Computed values

| crystal | space group | case | experiment | theory | result |
|---|---|---|---|---|---|
| rhombohedral Hf₂ZrCr₂N₅ | #160 | - | - | MACE-MPA-0 (machine-learned potential) | elastic constant C44 126.2 GPa; Poisson's ratio (Hill average) 0.284; longitudinal speed of sound in a polycrystal 6.232 km/s; transverse speed of sound in a polycrystal 3.420 km/s; elastic Debye temperature 516.8 K |
| zincblende AlP | - | - | - | r2SCAN meta-GGA | mean electron mass 0.32 m_e |
| PbSn4S5 | I4/mmm | - | - | DFT (PBEsol) | bulk modulus 61 GPa |
| MnZn3SeTe3 | Amm2 | at 1 GPa | - | DFT (PBEsol) | largest spin moment on one atom 4.103 μB |
| GeGa2Te4 | R-3m | on the lattice of GeSb2Te4 | - | rVV10 | density of states within about 0.2 eV of the Fermi level 0.458 states/eV per atom |
| vacancy-ordered double perovskite Rb₂PdCl₆ | #225 | - | volume = 27.69 Å³/atom (diffraction) | DFT (PBE) | volume 29 Å³/atom |
| 3R-TaS₂ | #160 | - | TaS2 (P63/mmc): plasma energy = 2.98 eV (roughly, in the basal plane, from the integrated optical conductivity, on a single crystal) | vdW-DF-cx | density of states within about 0.2 eV of the Fermi level 0.746 states/eV per atom; mean Fermi velocity 2.752 10⁵ m/s; Drude plasma energy (mean over directions) 3.037 eV; Drude plasma energy (in the basal plane) 3.691 eV; Drude plasma energy (along c) 0.656 eV; resistivity times mean free path, ρλ (mean over directions) 16.17 10⁻¹⁶ Ω m² |
| TaMo2ReS8 | Pmm2 | -1% biaxial strain in the (010) plane | - | PET-OMAD-S+D3(BJ) (machine-learned potential) | volume 16 Å³/atom |